DFT results

At the HSE06+D3(BJ) level, VMoS4 in Amm2 shows a formation energy of -1.05 eV/atom. According to DFT-r2SCAN, Sn<sub>2</sub>Cd<sub>4</sub>SeTe<sub>5</sub> in P3m1, No. 156 has an elastic stiffness coefficient c<sub>44</sub> of 25.63 GPa, a VRH Poisson's ratio of 0.305, a longitudinal wave speed c<sub>L</sub> in a polycrystal of 3.493 km/s, a transverse acoustic velocity v<sub>T</sub> in polycrystalline form of 1.850 km/s and a Debye temperature (elastic) of 201.5 K. At the DFT-PBEsol level, BaAgP in P-6m2 (-3% uniaxial strain along [0001]) shows a mean atomic volume of 24.7 Å^3/atom. Experiment gives unstrained BaAgP (P63/mmc) a volume of 25.76 Å³/atom (diffraction). At the DFT-PBEsol level, CsYIn2BrCl5 in P1 shows a longitudinal wave speed c<sub>L</sub> in a polycrystal of 1.978 km/s, a transverse acoustic velocity v<sub>T</sub> in polycrystalline form of 0.902 km/s and a Debye temperature (elastic) of 92.72 K. At the mBJ level, ScZnAlO<sub>4</sub> in R3m, No. 160 shows a direction-averaged hole mass m<sub>h</sub> (harmonic mean) of 2.052 m0. According to HISS, Hf<sub>2</sub>ZrGa<sub>3</sub> in Cmmm, No. 65 ((001) biaxial strain, ε = +1.5%) has a mean atomic volume of 18.6 Å^3/atom. According to HSE12s, FeRhCoSi in F-43m, No. 216 has a theoretical bandgap energy of 0.00 eV. At the DFT-r2SCAN level, NiCu<sub>2</sub>Sn in Amm2, No. 38 shows a calculated density of 9.404 g/cc, a mean NN distance of 2.571 angstrom, a lattice parameter a of 4.269 angstrom, a b-axis lattice constant of 5.452 angstrom, a lattice parameter c of 9.241 angstrom and an average Ni-site bond length (12 nearest neighbors) of 2.660 angstrom. At the DFT-PBEsol level, chalcopyrite CdSnP2 in I-42d (+4.5% shear strain between [110] and [001]) shows an E(ε) − E(0) of 6.481 meV/atom and a shear component of the stress tensor of 1.839 GPa. According to DFT-PBEsol, VGa in P21/m has an electronic density of states near the Fermi level (within about 0.4 eV) of 0.627 states/eV per atom. According to DFT-PBEsol, Hg<sub>4</sub>Zn<sub>2</sub>S<sub>3</sub>Se<sub>3</sub> in P3m1, No. 156 ((0001) biaxial strain, ε = -1.5%) has a mean atomic volume of 24.4 Å^3/atom. According to PET-OMAD-S (machine-learned potential), Sr<sub>2</sub>PdPtCd<sub>6</sub> in Amm2, No. 38 has an incompressibility of 55 GPa. According to DSH, TaAsO5 in P4/nmm (-2.4% uniaxial strain along [110]) has a theoretical E<sub>g</sub> (direct) of 7.549 eV. According to MACE-MPA-0 (machine-learned potential), Ca<sub>2</sub>SrHf<sub>2</sub>O<sub>7</sub> in I4/mmm, No. 139 has a formation energy of -3.40 eV/atom. At the rev-vdW-DF2 level, trigonal ZnGeS2 in P3m1, no. 156 shows a mean atomic volume of 20.5 Å^3/atom. According to DFT-PBEsol, Mn4FeGa in C2/m (remark: doubtful) has a mean atomic volume of 11.2 Å^3/atom.